First-principles data

We ran LDA on Ta₄CN₃ (space group Cmmm, orthorhombic) and found that its formation energy is -1.34 eV per atom. When Hf₃CN₂ (space group P3̄m1, trigonal) (biaxially strained by +1.6% in the (0001) plane, cell otherwise fixed) is calculated with PBEsol, the density of states within about 0.2 eV of the Fermi level is 0.280 states/eV per atom. We ran PET-OMAD-S (machine-learned potential) on AgCuAl2 (space group P-3m1) (remark: without LO-TO splitting) and found that its highest zone-center phonon is 274 cm⁻¹. When BiInGa₂O₆ (space group P3̄m1, trigonal) is calculated with MACE-MPA-0 (machine-learned potential), the bulk modulus is 154 GPa. We ran r2SCAN+rVV10 on Nb₃W₃C₅ (space group Cm, monoclinic) and found that its density of states within about 0.4 eV of the Fermi level is 0.392 states/eV per atom. We ran PBEsol on Sc₂CaHfO₆ (space group R3̄, rhombohedral) (at p = 3 GPa) and found that its volume is 12.9 Å³ per atom. When Ag₂Cu₂PF (space group P4mm, tetragonal) (at p = 10 GPa) is calculated with LDA, the density of states within about 0.2 eV of the Fermi level is 0.244 states/eV per atom. In the lab, unstrained PbFCl (P4/nmm) shows a volume of 20.31 Å³/atom (diffraction). When matlockite (PbFCl) (space group P4/nmm, tetragonal) (-3% axial strain in the [001] direction) is calculated with PBEsol, the volume is 19.7 Å³ per atom. As measured, Si3N4 (P63/m) has a volume of 10.39 Å³/atom (150 K, diffraction). When gamma-silicon nitride is calculated with LDA, the volume is 8.1 Å³ per atom. We ran HSEsol on Cu2InAlO4 (space group P-3m1) (-1% biaxial strain in the (10-10) plane) and found that its calculated smallest direct gap is 3.378 eV. We ran PBEsol on Mn₂CoNi (space group Pmmm, orthorhombic) (ε_biax = +1% in the (001) plane) and found that its lattice constant a is 2.482 Å, its lattice constant b is 3.558 Å, its lattice constant c is 4.890 Å, its density is 8.749 g/cm³, its mean distance to the nearest neighbour is 2.429 Å and its shortest distance from Mn to its first shell of neighbours is 2.412 Å. We ran GLLB-SC on GaAlN₂ (space group Cm, monoclinic) and found that its electron effective mass is 0.25 electron masses. We ran r2SCAN+rVV10 on SnSi7 (space group I-42m) and found that its elastic constant C13 is 59.19 GPa, its elastic constant C33 is 149.9 GPa, its elastic constant C44 is 72.59 GPa, its Poisson's ratio (Hill average) is 0.225, its Vickers hardness (empirical estimate) is 9.113 GPa and its longitudinal speed of sound in a polycrystal is 7.483 km/s. When Mg₃SeTe₂ (space group P3m1, trigonal) (ε_biax = -1% in the (0001) plane) is calculated with PBEsol (remark: without LO-TO splitting), the highest zone-center phonon is 306 cm⁻¹. Experimentally, MgSiAs2 (I-42d) has a band gap of 1.83 eV. When MgSiAs₂ (magnesium silicon arsenide) (space group Pna2₁, orthorhombic) is calculated with LDA, the calculated smallest direct gap is 1.668 eV. When SiPSe₃ (space group P2₁/c, monoclinic) is calculated with PBE, the density is 3.645 g/cm³, the mean distance to the nearest neighbour is 2.286 Å, the lattice constant a is 6.608 Å, the lattice constant b is 8.298 Å, the lattice constant c is 11.77 Å and the β of the conventional cell is 123.3 °. When Cd₂SSe (space group P3m1, trigonal) is calculated with PBE0@PBE, the calculated smallest direct gap is 2.167 eV. When a sheet of W2S3Se (+1.5% uniaxial strain along a shortest lattice vector, other dimensions held) is calculated with r²SCAN (remark: doubtful), the electron affinity is 3.66 eV. When SnSi₃C₂Ge₂ (space group P3m1, trigonal) is calculated with LDA (remark: doubtful: it includes the strain energy of another functional's geometry), the formation energy is 0.27 eV per atom. We ran r²SCAN on LaBiAl₂O₆ (space group P4/nbm, tetragonal) and found that its hole mass (harmonic mean over directions) is 1.055 m_e and its energy relative to the I-42m order is 4.066 meV/atom. When InBPAs (space group R3m, rhombohedral) is calculated with r²SCAN, the shear modulus (Hill average) is 50.17 GPa, the Young's modulus (Hill average) is 125.4 GPa, the elastic constant C11 is 136.7 GPa, the elastic constant C12 is 46.12 GPa and the elastic constant C13 is 44.61 GPa. When AuC₆ (space group P6/mmm, hexagonal) is calculated with GFN1-xTB (tight binding) (remark: doubtful: it relaxed to a cell whose proportions differ from the given one's by over 8%), the density of states within about 0.2 eV of the Fermi level is 0.270 states/eV per atom, the elastic constant C11 is 612.4 GPa, the elastic constant C12 is 179.9 GPa, the elastic constant C13 is 5.49 GPa, the elastic constant C33 is 14.17 GPa and the elastic constant C44 is 0.06 GPa. When Zn₃SSe₂ (space group I4̄m2, tetragonal) (-3% axial strain in the [001] direction) is calculated with r²SCAN, the energy relative to the unstrained cell is 3.383 meV/atom and the uniaxial stress, positive in tension is -1.527 GPa. When ZrSiC₂ (space group P3m1, trigonal) is calculated with PBE (remark: doubtful), the hole mass (harmonic mean over directions) is 2.718 m_e.